First-principles data

When α-zirconium nitride chloride (No. 59) is calculated with the Bethe-Salpeter equation (on r²SCAN's bands), the total oscillator strength f_tot of the first bright exciton is 0.65 per nm³, the energy of the lowest singlet exciton relative to the lowest triplet is 21.2 meV, the first bright exciton's oscillator strength in its most strongly absorbed polarisation is 1.9 per nm³, the lowest singlet exciton binding energy from the Bethe–Salpeter equation is 0.350 eV and the energy offset ΔE of the lowest optically bright exciton from the lowest singlet state is 0.000 meV.

When WRu4B7 (No. 187) is calculated with r²SCAN, the density is 9.54 g/cm³, the energy above the convex hull of competing phases is 29 meV/atom, the cohesive energy Ec is 6.71 eV atom⁻¹ and the total DOS at the Fermi energy is 0.27 per eV per atom.

We ran GGA-PBEsol on Zr2BTe (No. 194) and found that its electron-phonon resistivity at 300 K along the direction of highest conductivity is 33.12 μΩ-cm, its resistivity anisotropy ρ_max/ρ_min is 1.05, its Ziman resistivity ρe-ph at T = 77 K is 4.01 μΩ-cm, its phonon-limited (1/ρ)(dρ/dT) at T = 300 K is 0.41 % per K, its τ_Drude(300 K) is 9.0 fs and its Drude plasma frequency ωp from PBEsol is 4.00 eV.

When Tl2BiInS4 (No. 10) is calculated with r²SCAN, of the electrons alone, at long wavelengths, the n is 3.268 and the n_max − n_min is 0.151.

When Ba2SeCl2 (No. 115) is calculated with r²SCAN, the optical dielectric constant is 3.66.

When Sn5S2Br6 (No. 12) is calculated with r²SCAN+rVV10, the cell volume per atom is 30 Å3/atom.

When double perovskite Tl2NiMnO6 is calculated with r²SCAN+U, the largest site-resolved magnetic moment is 2.77 Bohr magnetons, the μ_0M_s is 0.53 T and the ferromagnetic stabilization energy relative to the lowest competing magnetic order is 14 meV per magnetic atom.

When RbBa3S4 (No. 221) is calculated with r²SCAN, the largest site-resolved magnetic moment is 0.29 Bohr magnetons, the μ_0M_s is 0.04 T, the magnitude of the spin polarisation P at the Fermi energy is 98 % and the ferromagnetic stabilization energy relative to the lowest competing magnetic order is 7 meV per magnetic atom.

Experimentally, Ba3Al2F12 (Pnnm) has a volume of 14.12 Å³/atom (diffraction). We ran r²SCAN on Ba3Al2F12 (No. 58) and found that its cell volume per atom is 14 Å3/atom.

When Ra2LaI2Br5 (No. 11) is calculated with r²SCAN+rVV10, the formation energy from the elements is -2.2 eV atom⁻¹.

When indium(I) iodide (No. 63) is calculated with HSE, the calculated bandgap energy is 1.4 eV.

We ran Boltzmann equation in r²SCAN on Cs2RbSbO3 (No. 198) (temperature: 300) and found that its avg. lattice thermal conductivity (LTC) at 300 K with the r2SCAN meta-GGA is 0.68 W/(m·K), its minimum over directions of the lattice thermal conductivity κl at 300 K from r2SCAN Boltzmann transport is 0.68 W/(m·K), its κL anisotropy (max/min) at 300 K from the r²SCAN phonon BTE is 1.00, its mean phonon Γ/ω at 300 K (r2SCAN BTE) is 6.7 % and its r2SCAN BTE coherent share of κ_lat at 300 K is 28 %.

When BaSi2Se5 (No. 62) is calculated with r²SCAN+rVV10, the density is 4.63 g/cm³, the energy above the convex hull of competing phases is 41 meV/atom and the cohesive energy Ec is 4.17 eV atom⁻¹.

We ran G0W0 from r²SCAN (with r²SCAN's spin-orbit coupling added) on LiBiS2 (No. 166) and found that its calculated G0W0+SOC direct band gap is 1.42 eV and its calculated energy difference between the lowest direct and fundamental quasiparticle gaps (G₀W₀ including spin–orbit coupling) is 0.00 eV.

We ran HSE06, of the electrons alone, at long wavelengths on NaBeH3 (No. 19) and found that its n_max − n_min is 0.086 and its n is 1.662.

When Th(CN2)2 (I4/mmm) is calculated with r²SCAN, the optical dielectric constant is 4.67.

When SnGeBr4 (No. 52) is calculated with r²SCAN+rVV10, the formation energy from the elements is -0.6 eV atom⁻¹.

As measured, PtTe2 (P-3m1) has a formation enthalpy of -14 kcal/mol (298 K). We ran rev-vdW-DF2 on PtTe2 (P-3m1) and found that its formation energy from the elements is -0.4 eV atom⁻¹.

We ran GGA-PBEsol on Zr6FeBi2 (P-62m) and found that its cell volume per atom is 21 Å3/atom.

When Zr9Ga7 (No. 149) is calculated with r²SCAN, the cell volume per atom is 20 Å3/atom.

We ran GGA-PBEsol on ZrBeSi (No. 194) and found that its electron-phonon resistivity at 300 K along the direction of highest conductivity is 13.54 μΩ-cm, its resistivity anisotropy ρ_max/ρ_min is 1.14, its Ziman resistivity ρe-ph at T = 77 K is 1.27 μΩ-cm, its phonon-limited (1/ρ)(dρ/dT) at T = 300 K is 0.43 % per K, its τ_Drude(300 K) is 46.1 fs and its Drude plasma frequency ωp from PBEsol is 2.68 eV.

We ran r²SCAN+D4 on AcHO (No. 166) and found that its density is 7.76 g/cm³ and its energy above the convex hull of competing phases is -39 meV/atom.

When LiRhGa2 (No. 225) is calculated with r²SCAN, the lowest Drude plasma frequency in any crystal direction is 7.58 eV, the maximum plasma frequency over all directions is 7.58 eV, the Fermi velocity is 9.31 10⁵ m/s, the resistivity–MFP product is 8.2 10⁻¹⁶ Ω m², the best-axis ρλ product is 8.2 10⁻¹⁶ Ω m² and the ρλ along the worst axis is 8.2 10⁻¹⁶ Ω m².

When AsTeI (No. 156) is calculated with r²SCAN+rVV10, the density is 5.70 g/cm³, the energy above the convex hull of competing phases is -30 meV/atom and the cohesive energy Ec is 2.44 eV atom⁻¹.